Simulation summary

post-perovskite CaIrO3 by PET-OMat, Reuss's bound at 300 K, on a structure that the potential relaxed and DFT didn't => bulk modulus B_0 151 GPa; vs experiment: bulk modulus = 181 GPa (single crystal, single-crystal compression to 8 GPa)
Pd2In3 [P-3m1] by B3LYP => length of lattice vector a 4.678 Å, lattice parameter c 5.644 Å; vs experiment: a = 4.537, c = 5.508 Å
Mg7Si4O14(OH)2 [C2] by revTPSS => heat of formation -2.6 eV per atom
corundum-type Mg4Ta2O9 [P-3c1] by RPBE => mean atomic volume 11 Å³ per atom; vs experiment: volume = 10.82 Å³/atom (diffraction)